DFT results

compound, symmetry, system, functional, result, experiment
Zn3SeTe2, P3m1, -, r2SCAN, volume 27 Å³/atom, -
Ti3AlO6, R3, -, MACE-MPA-0 (machine-learned potential), energy of formation -3.0 eV/atom, -
TiO2 (titania), P6222, -, rSCAN, calculated smallest direct gap 4.075 eV, "TiO2 (anatase, I41/amd): smallest direct gap = 3.98 eV (experiment quoted from earlier work)"
zinc-blende AlP, F-43m, -, r²SCAN+D3(BJ), calculated smallest direct gap 4.008 eV, "smallest direct gap = 3.6 eV (cubic, 4.2 K, at Γ point)"
CdZn2S3, I-4m2, -2% (001) biaxial strain, PBE+D3(BJ), calculated band gap 1.6 eV, -
CaF2-type cobalt disilicide, -, -, PET-OMat-S (machine-learned potential), volume 13 Å³/atom, volume = 12.87 Å³/atom (diffraction)
Ca3LaSi8, P-4m2, -, PBE, volume 21 Å³/atom, -
wurtzite magnesium telluride, -, -, HSE06@PBE, calculated band gap 3.3 eV, "band gap = 3.49 eV (β, wurtzite, direct)"
Cd3HgZn2Se6, P3m1, -0.75% (0001) biaxial strain, Stillinger-Weber (force field), volume 26 Å³/atom, -
ZrTi3Si4, Pmc21, "Pmc21-ordered, unlike-pair fraction 40%", r2SCAN, density of states within about 0.4 eV of the Fermi level 0.362 states/eV per atom; energy relative to the P21/m order -2.408 meV/atom, -
RuCo3, Pm-3m, -, MACE-MPA-0 (machine-learned potential), shear modulus (Hill average) 112.2 GPa; Young's modulus (Hill average) 285.2 GPa; elastic constant C11 315.9 GPa; elastic constant C12 152.8 GPa; elastic constant C44 139.1 GPa; Poisson's ratio (Hill average) 0.271, -
Pt4SiGe3, Pm, +3% (100) biaxial strain, r2SCAN, lattice constant a 5.584 Å; lattice constant b 3.782 Å; lattice constant c 6.284 Å; density 12.84 g/cm³; mean distance to the nearest neighbour 2.464 Å; shortest distance from Pt to its first shell of neighbours 2.387 Å, -